Benchmark for Ba3Cr2O8 (R-3m)

Density: measured: 5.25 g/cm³ (hexagonal, 298 K) | calculated: r2SCAN+rVV10 5.34 g/cm³; r²SCAN 5.25 g/cm³; GGA-PBE 5.071 g/cm³
Lattice constant a: measured: 5.742 Å (rhombohedral R-3m, hexagonal axes, 300 K, hexagonal setting, powder neutron diffraction); 5.73 Å (hexagonal (rhombohedral) high-temperature phase, 200 K, hexagonal setting, neutron powder diffraction); 5.745 Å (296 K, diffraction); 5.741 Å (298 K, powder X-ray diffraction) | calculated: r2SCAN0 5.725 Å; r²SCAN 5.743 Å; PBE0 5.759 Å; LDA 5.6 Å; HSEsol 5.68 Å; revPBE 5.881 Å; r2SCAN+D3 5.719 Å; r2SCAN+rVV10 5.706 Å; r2SCANh 5.741 Å; GGA-PBE 5.804 Å; GGA-PBEsol 5.684 Å; BLYP 5.903 Å; HSE 5.762 Å; PBE+D3 5.746 Å
Lattice constant c: measured: 21.389 Å (298 K, powder X-ray diffraction); 21.368 Å (hexagonal (rhombohedral) high-temperature phase, 200 K, hexagonal setting, neutron powder diffraction); 21.387 Å (rhombohedral R-3m, hexagonal axes, 300 K, hexagonal setting, powder neutron diffraction) | calculated: HSE 21.31 Å; GGA-PBEsol 21.21 Å; HSE06+D3 21.14 Å; r2SCAN0 21.26 Å; LDA 21.02 Å; PBE+D3 21.36 Å; HSEsol 21.1 Å; r²SCAN 21.38 Å; revPBE 21.68 Å; r2SCANh 21.32 Å; GGA-PBE 21.48 Å; PBE0 21.3 Å; revPBE+D3 21.4 Å; BLYP 21.69 Å